Measurements on Mg2Sr (P63/mmc) find a volume of 31.40 Å³/atom (diffraction). PBEsol gives Mg2Sr Laves phase a mean atomic volume of 30.4 A^3/atom.
Stillinger-Weber (force field) gives trigonal CdS6Zn5 in P31m, no. 157 a mean atomic volume of 20.6 A^3/atom.
PBE predicts that orthorhombic NiPdSi2 in Pmc2_1, no. 26 has a mean atomic volume of 13.6 A^3/atom.
PBE+D3(BJ) gives triclinic Mo3S4Se2 in P1, no. 1 a mean atomic volume of 18.1 A^3/atom.
PET-OMat-S (machine-learned potential) predicts that cubic ordered Al0.125In0.125Ga0.75Sb in F-43m, no. 216 has a mean atomic volume of 30.8 A^3/atom.
In experiments on CrTe (P63/mmc), the volume is 21.31 Å³/atom (diffraction). CHGNet 0.3.0 (machine-learned potential) gives NiAs-type chromium(II) telluride in P6_3/mmc, no. 194 a mean atomic volume of 23.2 A^3/atom.
PBE predicts that orthorhombic ordered K0.5Na0.5LaSn2O6 in Pmm2, no. 25 has a mean atomic volume of 13.8 A^3/atom.
r2SCAN predicts that orthorhombic MoTa2 in Fmmm, no. 69 has a mean atomic volume of 17.2 A^3/atom.